Calculated properties

With PBE, we obtain for Se (space group C2/m) (remark: doubtful: the k-mesh, or the interpolation on it, may be too coarse) a density of states within about 0.2 eV of the Fermi level of 0.173 states/eV per atom and a mean Fermi velocity of 5.889 10⁵ m/s.

With PBEsol, we obtain for Pb3SnSTe3 (space group P4/mmm) (remark: without LO-TO splitting) a top optical phonon of 170 cm-1.

With optB86b-vdW, we obtain for ordered Hf0.5Zr0.5Se2 (space group P-4m2) a calculated band gap of 0.26 eV.

Calculations on AgAl3 (space group Pm-3m) with optB88-vdW yield a volume of 17.4 Å³/atom.

With PBEsol, we obtain for TaSiCSn (space group Pmm2) (-1% uniaxial strain along [001]) a density of states within about 0.2 eV of the Fermi level of 0.643 states/eV per atom.

With revTPSS, we obtain for In2AlSb3 (space group Cm) (Cm order with 44% unlike pairs) (remark: doubtful: it includes the strain energy of another functional's geometry) an energy of formation of -0.04 eV/atom.

With TPSS, we obtain for Sn2HfRuO6 (space group C2/m) a net moment of 0.20 μB/atom.

Calculations on MgNbPBr (space group Pmm2) with PBE (remark: doubtful: it includes the strain energy of another functional's geometry) yield an energy of formation of -0.09 eV/atom.

Calculations on Mn2OS (space group P2_1/m) (-0.8% biaxial strain in the (100) plane) with PBEsol yield a longest distance from O to its first shell of neighbours of 2.176 Å and a strain normal to the (100) plane of 0.727 %.

Calculations on Ge2Si (space group C2/m) (+1% biaxial strain in the (010) plane) with Tersoff (force field) yield a volume of 22.0 Å³/atom.

Calculations on LiOH (space group P4/nmm) with HSE06@PBE yield a calculated band gap of 6.15 eV.

Calculations on Ta2Nb4AsP5 (space group Imm2) (+3% uniaxial strain along [001]) with r2SCAN yield an energy relative to the unstrained cell of 9.370 meV/atom and a uniaxial stress, positive in tension of 6.225 GPa.

Calculations on MgCu4O5 (space group I-4) with MACE-MPA-0 (machine-learned potential) yield a shear modulus (Hill average) of 13.96 GPa, a Young's modulus (Hill average) of 40.09 GPa, an elastic constant C11 of 152.6 GPa, an elastic constant C12 of 119.3 GPa, an elastic constant C13 of 119.4 GPa and an elastic constant C33 of 108.0 GPa.

Calculations on Hf2Si2SO7 (space group Cm) (+5.4% shear strain between [100] and [010]) with PBEsol yield a calculated smallest direct gap of 3.646 eV.

Calculations on ordered TiCl1.5I1.5 (space group Pm) with PBE+D3(BJ) yield a shortest distance from I to its first shell of neighbours of 2.752 Å and a longest distance from I to its first shell of neighbours of 2.795 Å.

Calculations on WSTe (space group Cm) (-2.4% uniaxial strain along [100]) with HSE06 yield a calculated band gap of 1.21 eV.

Calculations on PbWSe4 (space group I4_1/a) with PBE (remark: doubtful: it includes the strain energy of another functional's geometry) yield an energy of formation of -0.22 eV/atom.

Calculations on a two-dimensional structure of Hf3TiSSe7 (+4% biaxial strain in its plane) with LDA yield an ionization energy of 5.95 eV.

With PBEsol, we obtain for a two-dimensional structure of NbSeS a density of states within about 0.2 eV of the Fermi level of 0.887 states/eV per atom.

Calculations on ordered In0.5Ga0.5As (space group P3m1) with PET-MAD-S 1.6 (machine-learned potential) yield an energy of formation of -0.37 eV/atom.

With r²SCAN+D3(BJ), we obtain for Al3PAs2 (space group P3m1) (at 2 GPa) a volume of 21.3 Å³/atom.

Calculations on D022 TaAl3 (space group I4/mmm) with r²SCAN+rVV10 yield a volume of 15.6 Å³/atom. In experiments on TaAl3 (I4/mmm), the volume is 15.75 Å³/atom (293 K, diffraction).

With PBE, we obtain for ordered KCl0.5Br0.5 (space group R-3m) (-1.5% uniaxial strain along [11-20]) a calculated smallest direct gap of 4.478 eV.

With AM05, we obtain for Mn3Sn (space group P6_3/mmc) (spins alternating (0001) planes) a net moment of 0.00 μB/atom.

Calculations on TiMo2Si6 (space group C222) (+4.5% shear strain between [010] and [001]) with LDA yield a calculated band gap of 0.00 eV.

Calculations on Ba2InNbO6 (space group P4/mmm) (-1% biaxial strain in the (001) plane) with PBE (remark: doubtful: the gap is so narrow that the bands may be inverted) yield a hole mass (harmonic mean over directions) of 0.622 m_e.

Calculations on CdIBr (space group P4/nmm) with WC yield a density of states within about 0.2 eV of the Fermi level of 0.146 states/eV per atom.

Calculations on Sn2SiGeO8 (space group Immm) with r2SCAN yield a hole mass (harmonic mean over directions) of 1.427 m_e.

Calculations on Co2IrSi6 (space group Immm) with PBE yield a density of 6.447 g/cm³, a mean distance to the nearest neighbour of 2.340 Å, a lattice constant a of 3.828 Å, a lattice constant b of 5.606 Å, a lattice constant c of 11.49 Å and a mean distance from the Ir site to its 8 nearest neighbours of 2.468 Å.

With PBE, we obtain for Hg3Zn5Se8 (space group Pm) (+2% biaxial strain in the (001) plane) a longest distance from Se to its first shell of neighbours of 2.706 Å and a strain normal to the (001) plane of -1.375 %.

With PBE, we obtain for MgCd2SnO4 (space group P3m1) (on the lattice of MgCd2ZnO4) a mean distance to the nearest neighbour of 2.073 Å and a mean distance from the Sn site to its 4 nearest neighbours of 2.222 Å.

Calculations on FeRu3PtNi3 (space group P-4m2) with PBEsol yield a density of states within about 0.2 eV of the Fermi level of 1.104 states/eV per atom, a spin polarisation near the Fermi level of -5.92 % and a largest spin moment on one atom of 2.215 μB.